Computed values

Calculations on rhombohedral MnAl2B6 (space group R-3m) with DFT-PBE yield a volume of 8.1 Å³/atom. With DFT-r2SCAN, we obtain for monoclinic Hg4SnGeSe8 (space group C2) a volume of 28.1 Å³/atom. Calculations on rhombohedral Ba2NI (space group R-3m) with LAK yield a volume of 33.5 Å³/atom. With DFT-PBEsol, we obtain for CaC2-type strontium dicarbide a volume of 18.5 Å³/atom. In experiments on SrC2 (I4/mmm), the volume is 19.09 Å³/atom (diffraction). Calculations on SnSSe (space group P3m1) (P3m1 order with 40% unlike pairs) with PBE+D3(BJ) yield a volume of 23.9 Å³/atom. With DFT-PBEsol, we obtain for hexagonal Ba3SeTe2 (space group P-6m2) a volume of 39.6 Å³/atom. Calculations on rhombohedral Mg2AsBr (space group R3m) with r2SCAN+rVV10 yield a volume of 28.2 Å³/atom. Calculations on MgZrO3 (space group Cm) with rigid-ion Morse (force field) yield a volume of 12.2 Å³/atom. Calculations on trigonal TiSnS4 (space group P-3m1) with PBE+D3(BJ) yield a volume of 20.5 Å³/atom. With PET-OMat-S (machine-learned potential), we obtain for rhombohedral SbNi2AlO6 (space group R3) a volume of 10.3 Å³/atom. Calculations on monoclinic SnSi2Ge3 (space group Cm) (Cm ordered phase, 44% dissimilar pairs) with RPBE yield a volume of 25.2 Å³/atom. With DFT (LDA), we obtain for zinc-blende GaP (space group F-43m) a volume of 19.9 Å³/atom. In the lab, it shows a volume of 20.24 Å³/atom (diffraction). With SevenNet-0 (machine-learned potential), we obtain for monoclinic SnPbTeSe (space group Cm) (remark: doubtful) a volume of 31.5 Å³/atom. Calculations on TaMnGa2 (space group Cmmm) with PET-OMat-S (machine-learned potential) yield a volume of 15.6 Å³/atom. With PBE+D3(BJ), we obtain for matlockite-type bismuth oxide iodide ((001) plane strained biaxially by -0.8%) a volume of 24.1 Å³/atom. Experimentally, unstrained BiOI (P4/nmm) has a volume of 24.34 Å³/atom (295 K, diffraction). Calculations on cubic Hf4C3N (space group Pm-3m) with DFT-PBE yield a volume of 12.3 Å³/atom. Calculations on anatase-type ZrO2 (space group I41/amd) with DFT-r2SCAN yield a volume of 14.4 Å³/atom. Measurements on ZrO2 (P21/c) find a volume of 11.72 Å³/atom (diffraction). With DFT-PBEsol, we obtain for tetragonal Cu2CdTiTe4 (space group I-42m) (+0.5% uniaxial deformation along [110]) a volume of 28.8 Å³/atom. Calculations on tetragonal ZnGaAlSe4 (space group I-4) with DFT-r2SCAN yield a volume of 24.2 Å³/atom. Calculations on VW2CN2 (space group Cm) (-3% biaxial strain in the (010) plane) with PET-MAD-S 1.6 (machine-learned potential) yield a volume of 9.4 Å³/atom. With DFT-PBE, we obtain for Y2Sc2InN5 (space group I4mm) (+1% biaxial strain in the (001) plane) a volume of 13.5 Å³/atom. With PBE+D3(BJ), we obtain for AlB3N4 (space group Pmm2) a volume of 9.8 Å³/atom. Calculations on Hf4N3 (space group I4/mmm) with PET-OMat-S (machine-learned potential) yield a volume of 13.3 Å³/atom. Calculations on tetragonal La4310 with PET-OMat-S (machine-learned potential) yield a volume of 12.4 Å³/atom. Measurements on La4Ni3O10 (Cmce) find a volume of 12.16 Å³/atom (diffraction). Calculations on GeSiCSn (space group P3m1) with rVV10 yield a volume of 18.9 Å³/atom. Calculations on 15R-silicon carbide ((0001) plane strained biaxially by +0.75%) with DFT-PBEsol yield a volume of 10.5 Å³/atom. Measurements on unstrained SiC (P3m1) find a volume of 10.35 Å³/atom (diffraction). With PET-OMat-S (machine-learned potential), we obtain for fluorite-type PtSn2 ((001) plane strained biaxially by -0.8%) a volume of 23.3 Å³/atom. Experiment gives unstrained PtSn2 (Fm-3m) a volume of 22.19 Å³/atom (diffraction). With PET-OMAD-S (machine-learned potential), we obtain for monoclinic CoNiB2 (space group P2_1/m) a volume of 7.7 Å³/atom. Calculations on In3Ga2AlN6 (space group P3m1) with PET-OMat-S (machine-learned potential) yield a volume of 13.7 Å³/atom. With DFT-PBE, we obtain for tetragonal copper indium oxide (space group P4mm) a volume of 13.3 Å³/atom. Experimentally, CuInO2 (R-3m) has a volume of 13.60 Å³/atom (diffraction). Calculations on H2PbFe2As2O10 (space group C2/m) with PET-OMat-S (machine-learned potential) yield a volume of 12.1 Å³/atom. In experiments on it, the volume is 11.50 Å³/atom (diffraction). Calculations on CdAl7 (space group P4/mmm) with optB86b-vdW yield a volume of 17.3 Å³/atom.